crystal  symmetry  system  experimental value  method  remark  electron affinity χ [eV]
aluminum antimonide  -  (110) slab, film thickness 8.7 Å  electron affinity = 3.6 eV ((110) face, photoelectric threshold minus the band gap)  r2SCAN+rVV10  -  4.22
high-temperature tetragonal niobium oxyphosphate  -  (100) slab, film thickness 9.7 Å  -  DFT (PBEsol)  -  5.30
Al2PAs  R3m  (11-20) surface, 7.9 Å film  -  PBE+D3  -  4.11
α-germanium selenide  Pnma  free-standing 2D crystal, 4L  GeSe (Pnma): electron affinity = 4.27 eV (ionisation energy less the band gap)  rev-vdW-DF2  -  3.90
LiBGeO4  I-4  (100) slab, film thickness 9.0 Å  -  r2SCAN meta-GGA  -  3.36
BeZn2SSe2  P3m1  (11-20) surface, 5.7 Å film  -  HSE06 hybrid DFT  -  3.47
CdAs  Pbca  (010) slab, film thickness 7.8 Å  -  HSE06@PBE  -  3.67
ZnSiPAs  -  (11-20) film, about 8 Å thick (on the ordered crystal's own axes), with Sb for the outermost As  -  DFT (PBEsol)  -  4.60
Ba2ZnO3  C2/c  (001) slab, film thickness 6.2 Å  -  DFT (PBEsol)  -  1.88
Mg2Ti3O8  C2/m  (100) slab, film thickness 14.6 Å  -  PBE+U  -  2.73
β-silicon carbide  -  (110) slab, 9.3 Å thick hydrogen-passivated film  -  PBE+D3  -  3.07
wurtzite InSb  P63mc  (11-20) surface, 11.4 Å film  InSb (F-43m): electron affinity = 4.59 eV (300 K)  DFT (PBE)  -  3.69
Zr4S4TeSe3  -  sheet  -  DFT (PBEsol)  -  5.34
Al2TeSe  -  Te-site As (As(Te)) (site 3 of 3) in a sheet, with 16.7% arsenic  -  PBE+D3(BJ)  -  4.96
alpha-V2O5  Pmmn  (010) surface, 11.6 Å film  V2O5 (Pmmn): electron affinity = 6.46 eV  DFT (PBE)  -  5.37
GeSb2SeTe3  R3m  free-standing 2D crystal, number of layers: 1  -  HSE06 hybrid DFT  doubtful  4.08
WMoSeTe3  Pm  sheet, 3 layers  -  PBE0@PBE  doubtful  3.69
AgLiS  Cmcm  (100) slab, film thickness 6.8 Å  -  DFT (PBE)  -  2.73
Al5P2As3  Cm  (010) slab, film thickness 7.9 Å  -  DFT (PBE)  -  4.22
Cd2PCl  P3m1  (11-20) surface, 8.6 Å film  -  DFT-LDA  -  4.80
Sb2STe2  R3m  free-standing 2D crystal, 2L  -  PBE+D3(BJ)  doubtful  5.33
m-zirconium dioxide  -  (001) slab, film thickness 7.8 Å  ZrO2 (phase not stated): electron affinity = 2.07 eV  DFT-LDA  -  3.80
LaNbO4  I41/a  (001) surface, 5.9 Å film  -  DFT (PBE)  -  2.62
K4ZnP2  R-3m  (11-20) slab, film thickness 5.7 Å  -  DFT (PBE)  -  1.56
B1 magnesium sulfide  -  (001) slab, film thickness 7.8 Å  -  HSE06@PBE  -  2.45
Ba2TiO4  I4/mmm  (001) surface, 20.2 Å film  -  r2SCAN meta-GGA  -  1.15
Sn2Si3C4Ge  P3m1  (11-20) surface, 3.4 Å film  -  r2SCAN meta-GGA  -  3.81
Sc2InN3  P-3m1  (10-10) slab, film thickness 5.6 Å  -  r2SCAN meta-GGA  -  3.34
W2S3Se  Pmc21  free-standing 2D crystal, 2L  -  PBE+D3(BJ)  doubtful  4.34
Pt4Se5S3  -  free-standing 2D crystal  -  HSE06@PBE  doubtful  4.18
GeSb2Se2Te2  Cm  free-standing 2D crystal, number of layers: 1  -  rVV10  doubtful  5.67
LaAgO2  P63/mmc  (11-20) slab, film thickness 7.7 Å  -  PBE+D3(BJ)  -  1.57